[r2SCAN meta-GGA] Pb5HgTe6 (C2/m), (010) surface, 6.8 Å film: valence band maximum below the vacuum level = 4.39 eV
[r2SCAN meta-GGA] (11-20)-oriented NaO surface (P63/mmc), 3.7 Å film: surface energy = 0.67 J m⁻²
[DFT-LDA] (100)-oriented SrPdSb surface (I41md), 4.5 Å film (remark: doubtful: it includes the strain energy of another functional's geometry): surface energy = 0.88 J m⁻²
[r2SCAN meta-GGA] Sn3Ge11Si2 (P3m1), neutral Sn vacancy (site 2 of 3), 48-atom cell: mean radial displacement of the defect's first coordination shell (positive outward) = -0.438 Å, maximum atomic displacement in the host lattice = 0.529 Å
[r2SCAN-L] ScCuOS (P4/nmm): m_h* (harmonic average over directions) = 0.873 m0
[DD-RSH-CAM] MgCd3S3Se (Pm): calculated largest energy gap near the Fermi level = 2.802 eV, calculated E_LUMO − E_HOMO = 2.802 eV
[PBEsol+DMFT] 1T-VSe2: largest long-lived d-shell local moment in the paramagnetic state = 0.613 μ_B, maximum short-time (τ = 0) d-shell moment = 1.927 μ_B
[SOGGA] Au5Ag6Ga (C2/m), neutral silver on the gold site (next to 6 Ag, 4 Au and 2 Ga), 36-atom cell: density of states within about 0.4 eV of the Fermi energy = 0.294 states/eV per atom
[optB86b-vdW] Mg2Ga (P63/mmc), (0001) surface, 14.4 Å film: work function φ = 3.87 eV
[r2SCAN meta-GGA] WMo5N3 (P3m1), neutral nitrogen monovacancy (site 1 of 3), 36-atom cell: mean radial displacement of the defect's first coordination shell (positive outward) = -0.086 Å, maximum atomic displacement in the host lattice = 0.092 Å
[PET-OMAD-S (machine-learned potential)] ordered PbS0.25Se0.25Te0.5 (R-3m), phosphorus at the selenium position, 1 in 4: substitutional energy = 1.36 eV
[MACE-MPA-0 (machine-learned potential)] Cu2FeSnS4 (P-42m): mean atomic volume = 20.1 A^3/atom; vs measured: volume = 19.84 Å³/atom (diffraction)